{"formula": "ordered YRh2Al0.5Ga1.5", "sg": "Amm2", "xc": "MACE-MPA-0 (machine-learned potential)", "volume [Å^3/atom]": 18.1}
{"formula": "AgKSe", "sg": "Cmcm", "xc": "r²SCAN", "lowest zone-centre optic mode frequency (negative when imaginary) [cm⁻¹]": 42.48}
{"formula": "ScZrRuCu", "sg": "P4mm", "xc": "DFT-LDA", "remark": "doubtful", "average Fermi velocity [10⁵ m/s]": 3.616}
{"formula": "alpha-GeTe", "case": "ε_[11-20] = +1%, uniaxial", "xc": "TPSSh", "computed min. direct gap [eV]": 1.129}
{"formula": "Sn5Cu", "sg": "Cmmm", "case": "at the lattice parameters of AgSn5", "xc": "r²SCAN", "electronic DOS in a window of about ±0.2 eV centered on the Fermi energy [states/eV per atom]": 0.493}
{"formula": "MgRhZn", "sg": "Imma", "xc": "SCAN", "volume [Å^3/atom]": 15.3}
{"formula": "VWC2", "sg": "Amm2", "xc": "DFT-LDA", "computed VBM–CBM gap [eV]": 0.00}
{"formula": "WO3", "sg": "P-421m", "case": "biaxially strained by +1.5% in the (001) plane", "xc": "r²SCAN", "volume [Å^3/atom]": 14.0, "experiment": "unstrained WO3 (P21/c): volume 13.22 Å³/atom (diffraction)"}
{"formula": "NbPt2S3Se3", "sg": "P3m1", "xc": "rVV10", "stiffness matrix element C33 [GPa]": 38.87, "stiffness matrix element C44 [GPa]": 19.88, "Voigt-Reuss-Hill Poisson ratio ν_VRH": 0.248}
{"formula": "MoBa3O6", "sg": "C2/m", "case": "biaxially strained by -0.75% in the (001) plane", "xc": "HSE", "volume [Å^3/atom]": 16.6}
{"formula": "CuSr2LiO4", "sg": "P4/mmm", "xc": "GGA-PBEsol", "volume [Å^3/atom]": 12.9}
{"formula": "GaAu2Nb", "sg": "Cmmm", "xc": "GGA-PBEsol", "volume [Å^3/atom]": 16.8}